{"compound": "C5Si4Zr", "space_group": "P3m1", "method": "SevenNet-0 (machine-learned potential)", "volume [Å³ per atom]": 11.6}
{"compound": "Cu4NiSn", "space_group": "F-43m", "system": "on the lattice of AuCu4Sn", "method": "DFT-HSE06", "computed band gap [eV]": 0.00}
{"compound": "CoPTi4", "space_group": "I422", "method": "DFT-r2SCAN", "density [g/cm³]": 5.362, "mean distance to the nearest neighbour [Å]": 2.525, "lattice constant a [Å]": 5.913, "lattice constant c [Å]": 4.984, "mean distance from the Ti site to its 15 nearest neighbours [Å]": 2.919}
{"compound": "stannite-type Cu2HgS4Sn", "system": "+2% uniaxial strain along [110]", "experiment": "unstrained Cu2HgS4Sn (I-42m): band gap 0.9 eV (powder, diffuse reflectance)", "method": "HISS", "computed smallest direct gap [eV]": 1.286, "energy relative to the unstrained cell [meV/atom]": 2.216, "uniaxial stress, positive in tension [GPa]": 1.709}
{"compound": "N3NbVZr", "space_group": "Cm", "method": "DFT-r2SCAN", "density [g/cm³]": 7.211, "mean distance to the nearest neighbour [Å]": 2.140, "lattice constant a [Å]": 7.589, "lattice constant b [Å]": 2.960, "lattice constant c [Å]": 5.835, "β of the conventional cell [°]": 103.2}
{"compound": "Mo3TaTi2", "space_group": "Cmmm", "system": "-1% uniaxial strain along [100]", "method": "DFT-PBEsol", "density of states within about 0.2 eV of the Fermi level [states/eV per atom]": 1.469, "energy relative to the unstrained cell [meV/atom]": 0.446, "uniaxial stress, positive in tension [GPa]": -0.874}
{"compound": "SiGe7", "space_group": "R3", "method": "DFT-r2SCAN", "density [g/cm³]": 5.373, "mean distance to the nearest neighbour [Å]": 2.412, "lattice constant a [Å]": 9.780, "lattice constant c [Å]": 6.006, "mean distance from Si to its 4 nearest neighbours [Å]": 2.436, "mean distance from Ge to its 4 nearest neighbours [Å]": 2.479}
{"compound": "Cu2IrMg", "space_group": "P4/mmm", "method": "RPA@r²SCAN", "formation energy [eV per atom]": -0.11}